First-principles data

Compound	Space group	Case	Method	Theoretical widest DOS gap near the Fermi level E$_{F}$ [eV]	Theoretical E$_{LUMO}$ − E$_{HOMO}$ [eV]	experiment
K2BrCl	P4/mmm	neutral Cl-on-Br antisite, 32-atom cell	DFT (LDA)	4.109	4.109	-
trigonal ordered Cd$_{0.5}$Zn$_{0.5}$S$_{0.5}$Se$_{0.5}$	P3m1, No. 156	In dopant on a Zn site (InZn) (next to 4 S), 12.5% In	PBE0	1.050	0.000	Cd0.5Zn0.5S0.5Se0.5 (wurtzite, P63mc): band gap = 2.43 eV (film, 300 K, optical transmission)